In the lab, Zn (P63/mmc) shows a volume of 15.21 Å³/atom (diffraction). Calculations on hcp Zn (space group P63/mmc) (initial space group Cmcm) with r2SCAN+D3(BJ) yield an average volume per atom of 14 Å³/atom. Calculations on BeZnTe2 (space group Cm) with B1WC yield a theoretical E_g of 2.8 eV. Experiment gives Ba2GeO4 (orthorhombic, Pnma) a refractive index of 1.87 (at 589 nm, greatest principal value). Calculations on Ba2GeO4 (space group I4/mmm) with PBEsol yield a frequency of the lowest Γ-point optical mode (negative values denote imaginary frequencies) of 102.3 cm-1, an average high-frequency dielectric constant of 4.567, a n_∞ (orientational average) of 2.137 and a refractive index difference n_e − n_o of -0.024. Calculations on ZnHgCd2Se4 (space group Cm) with PBEsol yield an incompressibility of 54 GPa. With r2SCAN, we obtain for TiAg (space group Pm-3m) a N(E) within ~0.2 eV of E_F of 0.735 states/eV per atom, an average band velocity magnitude at E_F of 3.732 10⁵ m/s, a spin polarization near E_F of 6.92 % and a largest local magnetic moment (spin contribution) of 0.938 Bohr magnetons. Calculations on RhMnHf2 (space group P4/mmm) with rSCAN (remark: doubtful) yield an average band velocity magnitude at E_F of 3.210 10⁵ m/s. Calculations on AgAuCaBa (space group F-43m) with HSE06 yield a formation energy of -0.4 eV atom⁻¹. With PBEsol, we obtain for GePb10C (space group P3m1) a frequency of the lowest Γ-point optical mode (negative values denote imaginary frequencies) of 10.55 cm-1.